Crystal  Symmetry  System  measured  Method  Remark  Result
Bi2S3  C2/c  -  Bi2S3 (Pnma): volume = 24.91 Å³/atom (diffraction)  DFT-LDA  -  mean atomic volume 26.8 Å3/atom
Ba2Ca2O2SeTe  P3m1  -  -  r²SCAN+D3(BJ)  -  conduction-band effective mass 0.37 m_e
ErRbTe2  No. 166  -  -  GGA-PBEsol  doubtful  c-axis length 25.39 Å
ZnBiBr  Cmcm  -  -  GGA-PBEsol  doubtful: it includes the strain energy of another functional's geometry  formation energy per atom -0.37 eV per atom
VNb  Fd-3m  -  -  RPA@r²SCAN  doubtful: it includes the strain energy of another functional's geometry  formation energy per atom 0.06 eV per atom
PbAuAsO4  No. 2  -  -  MACE-MPA-0 (machine-learned potential)  doubtful: it relaxed to a cell whose proportions differ from the given one's by over 8%  incompressibility 26 GPa
Pb3Ge4  No. 166  -  -  r2SCAN meta-GGA  without LO-TO splitting  top zone-centre optical mode 240 cm⁻¹
Cs3Br2I  No. 164  -  -  r2SCAN meta-GGA  doubtful  orientationally averaged effective hole mass (harmonic average) 2.671 m_e
RbClF2  No. 12  -  -  PET-MAD-S 1.6+D3(BJ) (machine-learned potential)  -  incompressibility 17 GPa
Ga5PAs3Sb  No. 44  -  -  AK13  -  orientationally averaged effective hole mass (harmonic average) 0.182 m_e
powellite (MoCaO4)  -  -  formation enthalpy = -1541.4 kJ/mol (single crystal, 298 K)  RPA@r²SCAN  -  formation energy per atom -2.63 eV per atom
Sc2Ba2O5  No. 123  at 6 GPa  -  CHGNet 0.3.0 (machine-learned potential)  without LO-TO splitting  top zone-centre optical mode 691 cm⁻¹